Computed values

At the r²SCAN level, monoclinic gallium sesquisulfide in Cc (-0.5% uniaxial strain along [010]) (remark: without LO-TO splitting) shows a highest zone-center phonon of 406 cm-1. Experiment gives unstrained Ga2S3 (Cc) a highest zone-centre phonon of 411 cm⁻¹ (powder, infrared spectroscopy). At the GGA-PBEsol level, Mg2C3 in Pnnm (remark: without LO-TO splitting) shows a highest zone-center phonon of 1744 cm-1.